First-principles data

Within PET-OMAD-S (machine-learned potential), ordered CdS0.25Se0.5Te0.25 in P3m1 (biaxially strained by +1% in the (0001) plane) is found to have a minimum optical phonon frequency ω_min at the Γ point (imaginary modes negative) of 26.33 cm-1.
Within PBEsol, GeSiO4 in C2221 is found to have a lattice parameter a of 7.042 Å, a b of 7.046 Å, a lattice parameter c of 6.997 Å, a calculated density of 3.151 g/cm³, a nearest-neighbor distance averaged over all atoms of 1.660 Å and a distance from germanium to the closest atom in its first coordination shell of 1.759 Å.
Within PBE, NiCuCd3P10 in R3m is found to have a computed band gap on the k-point mesh, which may exceed the true gap (0 if below 0.1 eV) of 0.00 eV.
Within HSE06, a sheet of ZrSnS4 (on the lattice of ZrSnSe4) is found to have an ionization potential of 7.34 eV.
Within PBE, GeHfO8TiZr in I-4 is found to have a reciprocal of the direction-averaged inverse hole effective mass of 2.127 m0.
In experiments on Ag3AsS3 (R3c), the volume is 21.03 Å³/atom (300 K, diffraction). Ag3AsS3 in R3c was studied in vdW-DF-cx, where its mean atomic volume equals 20.4 A^3/atom.
ordered NbAs0.5P0.5 in Imm2 (biaxially strained by +2% in the (100) plane) was studied in MACE-MPA-0 (machine-learned potential), where its mean atomic volume equals 16.9 A^3/atom.
ordered TlGaS0.25Se1.75 in P3m1 (P = 2 GPa) was studied in PBE+D3(BJ), where its mean atomic volume equals 25.4 A^3/atom.
L12 NbZn3 in Pm-3m was studied in PBE, where its DOS within ~0.2 eV of E_F equals 0.359 states/eV per atom, its average Fermi velocity equals 5.356 10⁵ m/s, its Hill shear modulus equals 70.69 GPa, its Hill-averaged Young's modulus equals 177.3 GPa, its C11 equals 188.7 GPa and its C12 equals 85.68 GPa.
Within GFN1-xTB (tight binding), In4NP3 in P-43m (biaxially strained by -0.8% in the (001) plane) is found to have a mean atomic volume of 24.1 A^3/atom.
When NbSe2 (P63/mmc) is measured, the band gap is 0 eV (a metal, no gap). Within rVV10, 2H-NbSe2 is found to have a computed energy gap of 0.00 eV.
A nanosheet of InSe (biaxial strain ε_∥ = +4.8%) was studied in HSE06, where its computed energy gap equals 1.38 eV.
Experiment gives BiBrTe (rhombohedral) a band gap of 0.62 eV. BiBrTe in P63mc was studied in HSEsol, where its computed energy gap equals 1.63 eV.
Within WC, HfZr2SiO8 in I-4 (at 10 GPa) (remark: doubtful) is found to have an average electron effective mass of 1.42 m0.
Within HSE06, BaSrF4 in P4/mmm (+2% biaxial strain in the (100) plane, other dimensions held) is found to have a computed energy gap of 8.25 eV.
Within LDA, BInN2 in P-4m2 (uniaxially strained by +1.5% along [110], zero transverse strain) is found to have a strain-induced change in total energy of 2.209 meV/atom and an applied uniaxial stress (σ > 0 for tension) of 4.780 GPa.
Within LDA, SiGe5N8 in Pm (-2.4% biaxial strain in the (001) plane) is found to have an average electron effective mass of 0.32 m0.
Within PBEsol, Al2Ir in P4/mmm is found to have a DOS within ~0.2 eV of E_F of 0.318 states/eV per atom, an average Fermi velocity of 8.544 10⁵ m/s, a Hill shear modulus of 75.90 GPa, a Hill-averaged Young's modulus of 195.8 GPa, a C11 of 299.3 GPa and a C12 of 42.00 GPa.
ordered Sn0.5Ge0.5S in R3m was studied in PBE, where its average electron effective mass equals 0.22 m0.
Na2NiO2 in I4/mmm was studied in PBE, where its reciprocal of the direction-averaged inverse hole effective mass equals 2.844 m0, its Hill shear modulus equals 8.01 GPa, its Hill-averaged Young's modulus equals 22.15 GPa, its largest single-site spin moment (m_max) equals 1.279 Bohr magnetons, its ν (Hill average) equals 0.382 and its longitudinal acoustic velocity (polycrystalline average) equals 4.260 km/s.
In the lab, Co2Hf (Fd-3m) shows a volume of 13.68 Å³/atom (diffraction). Co2Hf in Fd-3m was studied in LDA (remark: doubtful), where its mean atomic volume equals 12.5 A^3/atom.
Within MACE-MPA-0 (machine-learned potential), ordered In0.5GaAl0.5O3 in R3 (biaxially strained by -0.5% in the (0001) plane) is found to have a mean atomic volume of 10.3 A^3/atom.
Within PBE+D3(BJ), Al2BrCl2P in P2/m (shear strain of +3% between the [001] and [010] directions) is found to have a nearest-neighbor distance averaged over all atoms of 2.263 Å, a distance from chlorine to the closest atom in its first coordination shell of 2.119 Å and a longest Cl–neighbour distance in the first coordination sphere of 2.297 Å.
Within PBE, AlBi2Sc in R-3m is found to have a mean atomic volume of 27.1 A^3/atom.
Within r²SCAN, ordered Cd0.5Mg0.5S0.75Te0.25 in Pmmm (P = 8 GPa) is found to have a longest Cd–neighbour distance in the first coordination sphere of 2.810 Å and a relative volume change of -8.702 %.
Within PET-OMat-S (machine-learned potential), C5NbTa3Ti in R3m (-3% [0001] uniaxial strain) is found to have a mean atomic volume of 10.9 A^3/atom.
In6SbAs2P3 in P31m (+2% biaxial strain in the (0001) plane) was studied in GFN1-xTB (tight binding) (remark: without LO-TO splitting), where its top zone-centre optical mode equals 319 cm-1.
Within LDA, NbO8Ti2V in C2/m is found to have a mean atomic volume of 10.3 A^3/atom.
AgCuAl2 in P3m1 was studied in PBEsol, where its lattice parameter a equals 2.852 Å, its lattice parameter c equals 8.505 Å, its calculated density equals 6.246 g/cm³ and its nearest-neighbor distance averaged over all atoms equals 2.625 Å.
Cl12Cs4GeHf in R-3m was studied in PBEsol, where its average electron effective mass equals 1.08 m0.
Within r²SCAN, ZrSe2 in P42/nmc is found to have a ΔE relative to P21/c of 184.2 meV/atom.
CrO6Se2 in P21/c was studied in PET-OMat-S (machine-learned potential), where its mean atomic volume equals 15.3 A^3/atom.